Calculated properties

## TiMo4 (R-3m)
HSE06 results
lowest optical phonon at the zone centre (negative if imaginary): 212.0 cm⁻¹

## Bi2Se5 (C2/m)
GFN1-xTB (tight binding) results
volume: 25 Å³ per atom

## Cd3MgSeTe3 (P3m1)
PET-OMAD-S+D3(BJ) (machine-learned potential) results
remark: without LO-TO splitting
highest zone-center phonon frequency: 275 cm⁻¹

## SnZnZrMg (Pmmm)
r2SCAN+D3(BJ)-ATM results
density of states within about 0.2 eV of the Fermi level: 0.320 states/eV per atom
mean Fermi velocity: 6.825 10⁵ m/s

## Zn2HgCdS4 (R3m), -4.5% [11-20] uniaxial strain
HSE06 results
lowest optical phonon at the zone centre (negative if imaginary): 27.94 cm⁻¹

## InAu (P6_3/mmc)
PBEsol results
lowest optical phonon at the zone centre (negative if imaginary): 61.26 cm⁻¹

## RuW3 (Immm)
optB88-vdW results
calculated band gap: 0.0 eV

## NaRb2TlCl6 (R-3)
PBEsol results
calculated band gap: 2.1 eV

## LiAg3I4 (I-42m)
r2SCAN results
volume: 35 Å³ per atom

## ScTa5 (P-62m)
r2SCAN results
density of states within about 0.2 eV of the Fermi level: 1.093 states/eV per atom

## HfVCN (I-4m2), in the TiHfCN lattice
PBEsol+DMFT results
calculated band gap: 0.0 eV

## SnGe2Se6 (C2/m)
optB88-vdW results
remark: doubtful: it includes the strain energy of another functional's geometry
formation energy: -0.2 eV per atom

## scheelite-type CaMoO4 (I41/a), +0.5% biaxial strain in the (110) plane
PBEsol results
volume: 13 Å³ per atom
expt.: unstrained CaMoO4 (I41/a): volume = 12.99 Å³/atom (298 K, diffraction)

## Mg2OS (Pmmn), -0.8% (001) biaxial strain
PET-OMat-S (machine-learned potential) results
energy relative to the unstrained cell: 1.120 meV/atom
mean in-plane stress, positive in tension: -1.607 GPa

## SnAuCu (I4/mmm), +1% (001) biaxial strain
LDA results
density of states within about 0.2 eV of the Fermi level: 0.306 states/eV per atom

## W3MoSe4Te4 (Pmm2)
HSE06 results
remark: doubtful: it includes the strain energy of another functional's geometry
formation energy: -0.4 eV per atom

## Mg4SSeTe2 (Cm)
HSEsol results
lowest optical phonon at the zone centre (negative if imaginary): 48.34 cm⁻¹

## Al3InSb4 (P-4m2)
PBEsol results
hole mass (harmonic mean over directions): 0.137 m_e
shear modulus (Hill average): 26.51 GPa
Young's modulus (Hill average): 67.79 GPa
elastic constant C11: 91.80 GPa
elastic constant C12: 23.03 GPa

## Hf2Na2O5 (C2/m)
LDA+U results
volume: 15 Å³ per atom

## GaYO2S (P4mm)
LDA results
formation energy: -2.6 eV per atom

## CaC2-II (C2/c)
DD-RSH-CAM results
calculated smallest direct gap: 5.191 eV

## AcAgOS (P4/nmm), on the lattice of AcAgOSe
vdW-DF-cx results
calculated band gap: 1.1 eV

## GaInBa6O10 (I-42m)
r2SCAN results
lowest optical phonon at the zone centre (negative if imaginary): -33.06 cm⁻¹

## molybdenum phosphide (P-6m2), -2% (11-20) biaxial strain
r2SCAN+rVV10 results
volume: 14 Å³ per atom
expt.: unstrained MoP (P-6m2): volume = 14.35 Å³/atom (diffraction)

## AlSiCN (P3m1), under 8 GPa pressure
G0W0+BSE results
refractive index at 589 nm with excitons: 2.453

## AgMgInS3 (Cm)
PBEsol results
shear modulus (Hill average): 15.81 GPa
Young's modulus (Hill average): 43.61 GPa
Poisson's ratio (Hill average): 0.379
longitudinal speed of sound in a polycrystal: 4.473 km/s
transverse speed of sound in a polycrystal: 1.975 km/s

## Sc3As2 (R-3m)
SCAN results
remark: doubtful: it includes the strain energy of another functional's geometry
formation energy: -1.1 eV per atom

## β-mercuric sulfide, -1% [001] uniaxial strain
optPBE-vdW results
remark: without LO-TO splitting
highest zone-center phonon frequency: 152 cm⁻¹
expt.: HgS (F-43m): highest zone-centre phonon = 177 cm⁻¹ (film, optical spectra)

## HfTi2Re (Immm)
RPA@r2SCAN results
formation energy: -0.2 eV per atom

## Pt3Ta2 (Fmmm)
r2SCAN results
density of states within about 0.4 eV of the Fermi level: 0.552 states/eV per atom
highest zone-centre vibration of the computed cell: 202.8 cm⁻¹

## ScInO3 (P6_3/mmc), in the InGaO3 lattice
PET-OMAD-S (machine-learned potential) results
elastic constant C44: 64.24 GPa
Poisson's ratio (Hill average): 0.378
longitudinal speed of sound in a polycrystal: 7.429 km/s
transverse speed of sound in a polycrystal: 3.289 km/s
elastic Debye temperature: 488.5 K

## AlZn2YMg (I-4m2)
r2SCAN results
lowest optical phonon at the zone centre (negative if imaginary): 110.7 cm⁻¹